DFT results

When C2GeSi in Pmc2_1, no. 26 is calculated with an optimally tuned hybrid with spin-orbit coupling, the calculated Eg is 3.26 eV.

We ran r2SCANh on CsF7GaMn in C2, no. 5 and found that its calculated Eg is 2.82 eV.

In the lab, PdS2 (Pbca) shows a band gap of 0.7 eV. When PdS2 in P2_1/c, no. 14 is calculated with HSE06, the calculated Eg is 1.10 eV.

When GeRu2Zr in Fm-3m, no. 225 is calculated with HSE06, the calculated Eg is 0.64 eV.

We ran HSE06 on cristobalite-type AsBO4 and found that its calculated Eg is 6.96 eV.

When YAgGeTe3 in R3m is calculated with r2SCAN, the calculated Eg is 1.17 eV.

Experimentally, GeO2 (rutile, P42/mnm) has a band gap of 4.6 eV. We ran an optimally tuned hybrid with spin-orbit coupling on GeO2 in Pbca, no. 61 and found that its calculated Eg is 5.02 eV.

When ScTaOs2 in Fm-3m is calculated with r2SCAN, the calculated Eg is 0.00 eV.

We ran HSE06 on Al6La4O24SiSr4W in Cmmm, no. 65 and found that its calculated Eg is 3.74 eV.

We ran HSE06 on Ba6Gd2O18Te3 in R-3m, no. 166 and found that its calculated Eg is 4.66 eV.

When Ba4PtSb2 in I-42d, no. 122 is calculated with HSE06, the calculated Eg is 0.82 eV.

We ran r2SCAN+rVV10 on IrPSe in Pca2_1, no. 29 and found that its calculated Eg is 1.53 eV.

We ran HSE06+D3 on AuAlGeTe4 in I-4 and found that its calculated Eg is 0.87 eV.

When CuGaO2 (R-3m) is measured, the band gap is 2.55 eV (powder, optical absorption). When delafossite CuGaO2 is calculated with HSE06, the calculated Eg is 2.43 eV.

When LiGdTi2O6 in Cmc21 is calculated with HSE06, the calculated Eg is 4.25 eV.

When tetragonal zircon BiO4V in I4_1/amd, no. 141 is calculated with HSE06, the calculated Eg is 3.74 eV.